Simulation summary

[DFT (PBEsol)] ScTaPtZn (space group P4mm): average volume per atom = 16.7 Å³ per atom
[DFT (PBE)] tetragonal Co₃Fe₂ (space group I4/mmm): magnetization M = 1.97 μB/atom
[PET-OMAD-S (machine-learned potential)] TiB (space group Pnma): average volume per atom = 10.4 Å³ per atom; vs experiment: volume 10.67 Å³/atom (diffraction)
[DFT (PBEsol)] rhombohedral Bi₂CuLiS₆ (space group R3): a-axis length = 6.520 Å, unit-cell edge length c = 17.12 Å, mass density = 5.380 g cm⁻³, avg. NN distance rNN = 2.439 Å, minimum first-shell distance around S = 2.361 Å, largest S–ligand distance in the first coordination shell = 2.788 Å
[DFT (PBEsol)] rhombohedral TiHfPb₂O₆ (space group R3m): average volume per atom = 13.1 Å³ per atom
[DFT (PBEsol)] NbV2MoSe6 (space group R3) (remark: doubtful): formation energy from the elements = -0.61 eV per atom
[PET-OMat-S (machine-learned potential)] cubic Ni₄MoTi (space group F4̄3m) (remark: without LO-TO splitting): highest optical phonon frequency at Γ = 408 cm⁻¹
[DFT (PBEsol)] monoclinic GaFeMnAs (space group P2₁), +1.5% (010) biaxial strain: average volume per atom = 12.8 Å³ per atom
[GLLB-SC] PbCd2F6 (space group I4/mmm), +3% biaxial strain in the (001) plane: theoretical bandgap energy = 4.38 eV
[DFT (PBE)] Cu3Pd5 (space group I4/mmm): formation energy from the elements = -0.08 eV per atom
[DFT (PBEsol)] trigonal LuLaO₃ (space group P3m1), (0001)-plane biaxial strain: +1.6%, cell clamped out of plane (remark: doubtful): strain energy per atom = 7.798 meV/atom
[DFT (PBE)] trigonal Re₂S₃Se (space group P3m1), constrained to the W₂S₃Se lattice: magnetization M = 0.05 μB/atom
[SCAN] ScAlN2 (space group P4/mmm), +1.5% shear strain between [100] and [001]: theoretical smallest direct gap = 1.083 eV
[DFT (PBEsol)] monoclinic WMo₃O₈ (space group P2/m): mass density = 7.631 g cm⁻³, avg. NN distance rNN = 1.955 Å, a-axis length = 4.920 Å, lattice parameter b = 2.697 Å, unit-cell edge length c = 9.836 Å, ∠(a, c) of the conventional cell = 90.10 degrees
[r2SCAN+rVV10] monoclinic PtNbSe₂Te₂ (space group P2/m) (remark: doubtful: it includes the strain energy of another functional's geometry): formation energy from the elements = -0.44 eV per atom
[HSEsol] Hg2NaAlAs2 (space group Ibam): theoretical bandgap energy = 0.00 eV
[PET-OMAD-S (machine-learned potential)] tetragonal ZnHgSiS₄ (space group I4̄), constrained to the HgZnSiSe₄ lattice: isotropic shear modulus μ (Hill approximation) = 19.56 GPa, aggregate Young's modulus Y (VRH) = 46.90 GPa, C11 = 42.07 GPa, C12 = 12.27 GPa, C13 = 19.71 GPa, C33 = 48.54 GPa
[rSCAN] rhombohedral AlFeBi₂S₆ (space group R3): mh* (harmonic average over directions) = 1.004 m₀, highest spin magnetic moment among all atomic sites = 3.727 μB
[DFT (PBEsol)] monoclinic GaYInScN₄ (space group P2/m), +0.8% uniaxial deformation along [100]: a-axis length = 5.690 Å, lattice parameter b = 3.201 Å, unit-cell edge length c = 5.668 Å, mass density = 6.415 g cm⁻³, avg. NN distance rNN = 2.210 Å, minimum first-shell distance around In = 2.240 Å
[PBE+D3(BJ)] HfTaVTe6 (space group P3m1): theoretical bandgap energy = 0.00 eV
[rSCAN] tetragonal Ti₂SrBaO₆ (space group P4mm), +1.5% (001) biaxial strain: strain energy per atom = 5.272 meV/atom, half-trace of the in-plane stress tensor (compression negative) = 4.894 GPa
[PET-OMat-S (machine-learned potential)] trigonal In₂PAs (space group P3m1), uniaxial strain ∥ [0001]: -1.5%, transverse dimensions constant (remark: without LO-TO splitting): highest optical phonon frequency at Γ = 294 cm⁻¹
[MACE-MPA-0 (machine-learned potential)] tetragonal TiSnEu₂O₆ (space group P4/mmm): formation energy from the elements = -2.78 eV per atom
[DFT (PBEsol)] cubic Li₂O (space group Fm3̄m) (remark: without LO-TO splitting): highest optical phonon frequency at Γ = 537 cm⁻¹; vs experiment: highest zone-centre phonon 520 cm⁻¹ (antifluorite, powder, Raman spectroscopy)
[PET-MAD-S 1.6 (machine-learned potential)] tetragonal CaSrPI (space group P4/mmm): isotropic shear modulus μ (Hill approximation) = 28.24 GPa, aggregate Young's modulus Y (VRH) = 68.97 GPa
[PET-OMAD-S (machine-learned potential)] rhombohedral SnSi₄CGe₄ (space group R3m): minimum optical phonon frequency ω_min at the Γ point (imaginary modes negative) = 38.10 cm⁻¹
[DFT (PBE)] BaK2S2 (space group P-3m1): CBM effective mass = 0.33 m₀
[DFT (PBE)] trigonal Al₂GaAsSb₂ (space group P3m1), -2.25% (0001) biaxial strain: out-of-plane strain normal to (0001) = 1.123 %
[DFT (PBEsol)] orthorhombic CSi₇ (space group Amm2), -1.2% (100) biaxial strain: average volume per atom = 17.0 Å³ per atom
[PBE+D3(BJ)] tetragonal Ga₂Sr₃O₅Cl₂ (space group I4/mmm), constrained to the Ca₃Ga₂O₅Cl₂ lattice: avg. NN distance rNN = 2.237 Å, d_avg (Sr site to first-shell neighbours) = 2.686 Å
[DFT (PBE)] Pb4SSeTe2 (space group P2/m): mean Pb-site bond distance (CN = 6) = 3.172 Å
[DFT (PBE)] cubic AuAl₂ (space group Fm3̄m), constrained to the Al₂Cu lattice: N(E) within ~0.2 eV of EF = 0.284 states/eV per atom, mean Fermi velocity ⟨vF⟩ = 10.97 10⁵ m/s, isotropic shear modulus μ (Hill approximation) = 44.38 GPa, aggregate Young's modulus Y (VRH) = 123.5 GPa, C11 = 232.3 GPa, C12 = 168.3 GPa